DFT-LDA gives the (010) facet of orthorhombic hafnium tin oxide (HfSnO4) in Cmmm (thickness t = 6.8 Å) an ionisation energy of 7.79 eV. rev-vdW-DF2 predicts that a 2D sheet of monoclinic tungsten molybdenum oxide (WMoO6) in Pm (number of layers: 1) (remark: doubtful) has an E_vac − E_CBM of 7.24 eV. r²SCAN gives orthorhombic Sc-V-Al compound ScVAl2(110) in Pmmm (thickness t = 9.1 Å) (remark: doubtful: it includes the strain energy of another functional's geometry) a surface energy of 1.49 J m⁻². GGA-PBEsol predicts that orthorhombic Sc-Ta-Al compound Sc2Ta2Al3 in Cmmm has an electronic density of states near the Fermi level (within about 0.4 eV) of 0.555 states/eV per atom. GGA-PBEsol gives rhombohedral YInTeSe(11-20) in R3m (thickness t = 8.4 Å) a mean distance to the closest neighbouring atom of 2.862 Å, a vertical distance between the film's topmost and bottommost nuclei of 6.719 Å and a closest atom–atom distance of 2.697 Å. PBE+D3 gives rhombohedral BiSbSeTe2 in R3m a ΔHf of -0.24 eV/atom. r²SCAN gives InAlPSb in R3m a unit-cell parameter a of 4.277 Å and a length of lattice vector c of 20.82 Å. r²SCAN predicts that monoclinic Li2CO3(001) (thickness t = 5.8 Å) has an ionisation energy of 6.32 eV. GGA-PBEsol predicts that the (11-20) surface of SrCaO2 in P-6m2 (5.1 Å film) has a mean distance to the closest neighbouring atom of 2.238 Å, a vertical distance between the film's topmost and bottommost nuclei of 3.521 Å and a closest atom–atom distance of 2.151 Å. GGA-PBE predicts that orthorhombic Zn2NCl(100) in Pna21 (thickness t = 9.1 Å) has an ionisation energy of 5.69 eV. GGA-PBEsol predicts that β-LiAg(110) in Pm-3m (thickness t = 4.4 Å) has a surface energy of 0.72 J m⁻². GGA-PBEsol gives a thin (110)-oriented layer of Li2GaPTe (thickness ≈ 10 Å, indices referred to the ordered cell) a unit-cell parameter a of 5.045 Å, a unit-cell edge length b of 7.684 Å, a mean distance to the closest neighbouring atom of 2.511 Å and a distance between the outermost atomic planes of 7.823 Å. GGA-PBEsol gives AgAlTe2 in Pm an electronic density of states near the Fermi level (within about 0.4 eV) of 0.466 states/eV per atom. PET-MAD-S 1.6 (machine-learned potential) gives Mg4TeSSe2 in I-42m a bulk elastic modulus of 47 GPa. PET-OMat-S (machine-learned potential) gives a neutral Au-on-Sn antisite in Au5Sn in R32 (24-atom cell, Au-rich) a ΔEf of 0.02 eV. r²SCAN gives marcasite-type OsP2 in Pnnm a unit-cell parameter a of 5.101 Å, a unit-cell edge length b of 5.909 Å, a length of lattice vector c of 2.943 Å, a crystal density of 9.442 g cm⁻³, a mean distance to the closest neighbouring atom of 2.281 Å and a closest atom–atom distance of 2.243 Å. Experimentally, it has a = 5.101, b = 5.902, c = 2.918 Å (on the paper's own axes) and a density of 9.531 g/cm³ (loellingite, 298 K). GGA-PBE gives N substituting for C (next to 6 Ta) in Ta4NbC5 in C2/m (1 in 15) a unit-cell parameter a of 10.51 Å, a unit-cell edge length b of 3.165 Å, a length of lattice vector c of 7.757 Å, an average distance from the dopant site to its 6 nearest neighbors of 2.297 Å and an atomic volume change ΔΩ/Ω0 of -0.146 %. HSE06+D3(BJ) predicts that the (110) surface of zinc-blende CuCl in F-43m (9.6 Å film) has a calculated lowest direct bandgap of 2.701 eV. Measurements on bulk CuCl (F-43m) find a band gap of 3.4 eV (direct). HSE06@PBE gives monoclinic HfO2(001) (thickness t = 10.5 Å) an E_vac − E_CBM of 2.35 eV. Measurements on HfO2 (phase not stated) find an electron affinity of 2.7 eV. GGA-PBE gives orthorhombic Cd2Zn6SeS5Te2 in Cmm2 a crystal density of 4.761 g cm⁻³, a mean distance to the closest neighbouring atom of 2.455 Å, a unit-cell parameter a of 8.166 Å, a unit-cell edge length b of 8.191 Å, a length of lattice vector c of 11.59 Å and a mean Se–neighbor distance (4 nearest neighbors) of 2.569 Å. GGA-PBE predicts that the (11-20) facet of rhombohedral titanium carbide (Ti2C) in R-3m (thickness t = 6.2 Å) has a work function φ of 3.14 eV. GGA-PBE predicts that As substituting for Te in B2CTe in R3m (14.3% As) has an electronic density of states near the Fermi level (within about 0.4 eV) of 0.177 states/eV per atom. GGA-PBEsol gives L10 AuCu(110) in P4/mmm (thickness t = 8.1 Å) a calculated energy gap of 0.00 eV. vdW-DF-cx gives the (10-10) facet of trigonal zirconium tantalum carbide (ZrTa2C3) in P-3m1 (thickness t = 5.5 Å) an electronic density of states near the Fermi level (within about 0.2 eV) of 0.531 states/eV per atom.